{"formula": "NaCrO2", "sg": "C2/m", "xc": "hybrid DFT (HSE06)", "theoretical band gap [eV]": 4.78}
{"formula": "Ba₂TiSnO₆", "sg": "#123", "xc": "DFT-PBE", "theoretical band gap [eV]": 1.96}
{"formula": "Ti₂SnO₆", "sg": "#5", "xc": "PBE+SOC", "theoretical band gap [eV]": 3.66}
{"formula": "Ni₃Sb₂PBr", "sg": "#5", "xc": "DFT (r2SCAN)", "theoretical band gap [eV]": 0.00}
{"formula": "tetragonal GeO₂", "case": "(001) in-plane biaxial strain of +1.5%, no out-of-plane cell relaxation", "xc": "HSE06@PBE", "theoretical band gap [eV]": 2.68, "observed": "unstrained GeO2 (rutile, P42/mnm): band gap 4.68 eV"}
{"formula": "InAlS₃", "sg": "#148", "xc": "DFT (r2SCAN)", "theoretical band gap [eV]": 2.04}
{"formula": "PtNiCo2", "sg": "P4mm", "xc": "DFT-PBEsol", "theoretical band gap [eV]": 0.00}
{"formula": "4H-SiC", "sg": "P63mc", "case": "-0.8% biaxial strain in the (0001) plane", "xc": "GLLB-SC", "theoretical band gap [eV]": 3.56, "observed": "unstrained SiC (4H, P63mc): band gap 3.23 eV (approximate)"}
{"formula": "Sr₂PtO₂S₂", "sg": "#44", "case": "-0.5% [001] uniaxial strain", "xc": "DFT-PBEsol", "theoretical band gap [eV]": 0.00}
{"formula": "WMoS₂Se₂", "sg": "#187", "xc": "B3LYP", "theoretical band gap [eV]": 1.38, "observed": "WMoS2Se2 (alloy, P63/mmc): optical gap 1.74 eV (nanostructure, UV-Vis absorbance)"}
{"formula": "Li₂TiO₃", "sg": "#15", "case": "keeping the Li₂ZrO₃ lattice", "xc": "hybrid DFT (HSE06)", "theoretical band gap [eV]": 3.67}
{"formula": "WMoO6", "sg": "P4cc", "case": "+1% biaxial strain in the (001) plane", "xc": "DFT-PBEsol", "theoretical band gap [eV]": 0.65}
{"formula": "ordered KCl₀.₅Br₀.₅", "sg": "#166", "xc": "HSE06@PBE", "theoretical band gap [eV]": 5.81}
{"formula": "Pb₂SrInO₆", "sg": "#225", "xc": "DFT (r2SCAN)", "theoretical band gap [eV]": 0.00}
{"formula": "In₅AlAs₆", "sg": "#115", "case": "P = 6 GPa", "xc": "DFT (LDA)", "theoretical band gap [eV]": 0.19}
{"formula": "AlBNSb", "sg": "#160", "case": "keeping the AlBNAs lattice", "xc": "r2SCAN+D3(BJ)", "theoretical band gap [eV]": 0.00}
{"formula": "BaMnGe", "sg": "#129", "case": "(001)-plane biaxial strain: -1.6%", "xc": "DFT-PBE", "theoretical band gap [eV]": 0.00}
{"formula": "h-ScN", "sg": "P63/mmc", "xc": "hybrid DFT (HSE06)", "theoretical band gap [eV]": 1.51, "observed": "ScN (Fm-3m): band gap 0.9 eV"}
{"formula": "Ga4AsPSb2", "sg": "P-4m2", "xc": "r2SCAN+rVV10", "remark": "doubtful: the gap is so narrow that the bands may be crossed or inverted", "theoretical band gap [eV]": 0.14}
{"formula": "AuPdSn₂", "sg": "#164", "case": "keeping the AuInSn₂ lattice", "xc": "DFT-PBE", "theoretical band gap [eV]": 0.00}
{"formula": "WNb3", "sg": "Pmma", "xc": "revPBE", "theoretical band gap [eV]": 0.00}
{"formula": "MoTe₂", "case": "two-dimensional structure, both in-plane lattice constants changed by +0.5%", "xc": "hybrid DFT (HSE06)", "theoretical band gap [eV]": 1.50}
{"formula": "ZnCdIn₄Se₈", "sg": "#5", "case": "uniaxially strained by +1% along [001], zero transverse strain", "xc": "HSE06@PBE", "theoretical band gap [eV]": 1.74}
{"formula": "Ba₂HfO₄", "sg": "#139", "xc": "DFT-PBE", "theoretical band gap [eV]": 3.45}
{"formula": "MnFe₂Ga", "sg": "#139", "case": "(001)-plane biaxial strain: +1.5%", "xc": "DFT-PBEsol", "theoretical band gap [eV]": 0.00}
{"formula": "AlSb", "sg": "F-43m", "case": "+3% biaxial strain in the (110) plane", "xc": "DFT-PBE", "theoretical band gap [eV]": 0.69, "observed": "unstrained AlSb (F-43m): band gap 1.58 eV (indirect)"}
{"formula": "SnSiO4", "sg": "Pc", "case": "+1% uniaxial strain along [010]", "xc": "HSE06@PBE", "theoretical band gap [eV]": 4.95}
{"formula": "ordered InTe₀.₅S₀.₅", "sg": "#11", "xc": "DFT (LDA)", "theoretical band gap [eV]": 0.40}
{"formula": "SnHf5N8", "sg": "F-43m", "xc": "HSE06@PBE", "theoretical band gap [eV]": 2.00}
{"formula": "InS", "sg": "#194", "xc": "LDA (VWN)", "theoretical band gap [eV]": 0.57, "observed": "InS (Pnnm): band gap 1.9 eV (single crystal, 300 K, optical measurements)"}
{"formula": "NaAlTe2", "sg": "I4/mcm", "case": "+4.5% uniaxial strain along [100], other dimensions held", "xc": "SCAN", "theoretical band gap [eV]": 1.82}
{"formula": "TaMoTe4", "sg": "P-6m2", "xc": "rev-vdW-DF2", "theoretical band gap [eV]": 0.00}